{"compound": "hexagonal CsBa2PBr2", "space_group": "P-6m2, hexagonal", "method": "LDA", "shear modulus (Hill average) [GPa]": 12.91, "Young's modulus (Hill average) [GPa]": 33.57, "elastic constant C11 [GPa]": 41.82, "elastic constant C12 [GPa]": 22.99, "elastic constant C13 [GPa]": 18.06}
{"compound": "cubic Se", "space_group": "Pm-3m, cubic", "method": "SevenNet-l3i5 (machine-learned potential)", "shear modulus (Hill average) [GPa]": 10.00, "Young's modulus (Hill average) [GPa]": 28.74, "elastic constant C11 [GPa]": 99.00, "elastic constant C12 [GPa]": 66.04, "elastic constant C44 [GPa]": 7.06, "Poisson's ratio (Hill average)": 0.438, "observed": "Se (amorphous): Young's modulus 10 GPa, Poisson's ratio 0.322 (293 K); Se (gray, P3121): shear modulus 6.46 GPa"}
{"compound": "Pb2TiTaO6", "space_group": "P4/mmm", "method": "MACE-MPA-0 (machine-learned potential)", "shear modulus (Hill average) [GPa]": 70.29, "Young's modulus (Hill average) [GPa]": 183.6, "elastic constant C11 [GPa]": 278.3, "elastic constant C12 [GPa]": 112.8, "elastic constant C13 [GPa]": 104.7, "elastic constant C33 [GPa]": 228.8}
{"compound": "hexagonal Co4AlGe", "space_group": "P-6m2, hexagonal", "method": "SevenNet-l3i5 (machine-learned potential)", "shear modulus (Hill average) [GPa]": 61.16, "Young's modulus (Hill average) [GPa]": 166.1, "elastic constant C11 [GPa]": 317.4, "elastic constant C12 [GPa]": 183.7, "elastic constant C13 [GPa]": 96.68, "elastic constant C33 [GPa]": 364.2}
{"compound": "rhombohedral MgGa2N2", "space_group": "R-3m, rhombohedral", "method": "MACE-MPA-0 (machine-learned potential)", "shear modulus (Hill average) [GPa]": 45.17, "Young's modulus (Hill average) [GPa]": 115.0, "elastic constant C11 [GPa]": 178.2, "elastic constant C12 [GPa]": 59.34, "elastic constant C13 [GPa]": 10.31, "elastic constant C33 [GPa]": 245.8}
{"compound": "orthorhombic InGaAlN3", "space_group": "Imm2, orthorhombic", "method": "MACE-MPA-0 (machine-learned potential)", "shear modulus (Hill average) [GPa]": 79.86, "Young's modulus (Hill average) [GPa]": 204.8, "Poisson's ratio (Hill average)": 0.282, "Vickers hardness (empirical estimate) [GPa]": 12.06, "longitudinal speed of sound in a polycrystal [km/s]": 6.862, "transverse speed of sound in a polycrystal [km/s]": 3.779}
{"compound": "monoclinic CeCu3GaAl", "space_group": "P2/m, monoclinic", "method": "PET-OMat-S (machine-learned potential)", "shear modulus (Hill average) [GPa]": 55.47, "Young's modulus (Hill average) [GPa]": 139.3}
{"compound": "monoclinic In3Ag5O4", "space_group": "C2/m, monoclinic", "method": "SevenNet-0 (machine-learned potential)", "shear modulus (Hill average) [GPa]": 8.67, "Young's modulus (Hill average) [GPa]": 24.46, "Poisson's ratio (Hill average)": 0.411, "longitudinal speed of sound in a polycrystal [km/s]": 2.929, "transverse speed of sound in a polycrystal [km/s]": 1.137, "elastic Debye temperature [K]": 142.4}
{"compound": "AgGeF6", "space_group": "P-1", "method": "WC", "shear modulus (Hill average) [GPa]": 17.40, "Young's modulus (Hill average) [GPa]": 46.29, "Poisson's ratio (Hill average)": 0.330, "longitudinal speed of sound in a polycrystal [km/s]": 3.752, "transverse speed of sound in a polycrystal [km/s]": 1.891, "elastic Debye temperature [K]": 271.6}
{"compound": "trigonal FeCoNi", "space_group": "P3m1, trigonal", "method": "MACE-MPA-0 (machine-learned potential)", "shear modulus (Hill average) [GPa]": 65.65, "Young's modulus (Hill average) [GPa]": 173.6, "elastic constant C11 [GPa]": 278.4, "elastic constant C12 [GPa]": 114.3, "elastic constant C13 [GPa]": 92.30, "elastic constant C33 [GPa]": 309.9, "observed": "FeCoNi (alloy, Fm-3m): shear modulus 65 GPa (isotropic average from single-crystal sound velocities); FeCoNi (fcc, Fm-3m): Young's modulus 162.3 GPa (tensile test)"}
{"compound": "monoclinic RuPtGeSi", "space_group": "P21, monoclinic", "method": "PET-OMat-S (machine-learned potential)", "shear modulus (Hill average) [GPa]": 59.72, "Young's modulus (Hill average) [GPa]": 162.2, "Poisson's ratio (Hill average)": 0.358, "longitudinal speed of sound in a polycrystal [km/s]": 4.852, "transverse speed of sound in a polycrystal [km/s]": 2.283, "elastic Debye temperature [K]": 314.6}
{"compound": "orthorhombic B2AlSb3", "space_group": "Imm2, orthorhombic", "method": "SevenNet-l3i5 (machine-learned potential)", "shear modulus (Hill average) [GPa]": 34.53, "Young's modulus (Hill average) [GPa]": 87.69, "Poisson's ratio (Hill average)": 0.270, "Vickers hardness (empirical estimate) [GPa]": 5.214, "longitudinal speed of sound in a polycrystal [km/s]": 4.580, "transverse speed of sound in a polycrystal [km/s]": 2.571}